Simulation summary

According to DFT-r2SCAN, monoclinic HoNiPb₅ (space group Cm) has a volume per atom of 27 Å³ per atom. At the DFT-r2SCAN level, hexagonal Ti₂WB₂C₂ (space group P6̄m2) shows a magnetization M of 0.0 Bohr magnetons per atom. At the r2SCAN+rVV10 level, wurtzite indium arsenide shows a heat of formation of -0.4 eV/atom. In experiments on InAs (F-43m), the formation enthalpy is -58.6 kJ/mol (298 K). At the r2SCAN+rVV10 level, rhombohedral Bi₂IrVTe₆ (space group R3) shows a crystallographic density Dx of 7.80 g/cm^3, an E_compound − E_competing phases of 146 meV atom⁻¹, a cohesive energy of the solid of 3.49 eV/atom and a N(EF) of 0.37 per eV per atom. At the DFT-r2SCAN level, Y3SiN4F (space group P63mc) shows a volume per atom of 14 Å³ per atom. At the BEEF-vdW against the same mixture relaxed again level, rhombohedral Hf₅C₂ (space group R3̄m) (compare: mixture) shows a BEEF-vdW energy relative to the mixture of competing phases of 28 meV atom⁻¹. According to r2SCAN+rVV10, orthorhombic Nb₃MnP₄ (space group Amm2) has a heat of formation of -0.9 eV/atom. According to r2SCAN+rVV10, tetragonal Ag₂CuVTe₄ (space group P4̄2m) has a bulk modulus B of 26 GPa. According to DFT-r2SCAN, monoclinic MgGa₂GeMo₂O₁₀ (space group P2/c) has a calculated direct gap Eg^dir of 0.81 eV. According to DFT-r2SCAN, Mn3NiH (space group P-4m2) has a site magnetic moment (max.) of 3.23 Bohr magnetons, a μ_0M_s of 0.00 T, a magnitude of the spin polarisation of the Fermi-level density of states of 0.00 % and an energy of the lowest non-ferromagnetic order relative to the ferromagnetic state of -164 meV per magnetic atom. At the DFT-r2SCAN level, beta-bismuth(III) oxide shows a volume per atom of 17 Å³ per atom. Experiment gives Bi2O3 (P-421c) a volume of 16.88 Å³/atom (diffraction). According to DFT-r2SCAN, Fe7Co8Sn (space group Pm-3m) has a magnetization M of 2.2 Bohr magnetons per atom.